DFT results

[PBEsol] In1 S4 Sb1 (Cmmm, no. 65), external pressure of 2 GPa: length of lattice vector a = 8.251 Å, b lattice parameter = 8.613 Å, cell length c = 3.832 Å, D_calc = 4.449 g/cc, mean NN distance = 2.513 Å, shortest S–X distance (X in the first shell) = 2.503 Å
[r2SCAN] Ga1 Li2 (Cmcm, no. 63), +1.5% biaxial strain parallel to (010): length of lattice vector a = 4.573 Å, cell length c = 4.374 Å, D_calc = 2.999 g/cc, maximum first-shell bond length around lithium = 3.252 Å [experimental value: Ga1 Li2 (Cmcm): a = 4.562, b = 9.542, c = 4.364 Å (X-ray diffraction, on the paper's own axes)]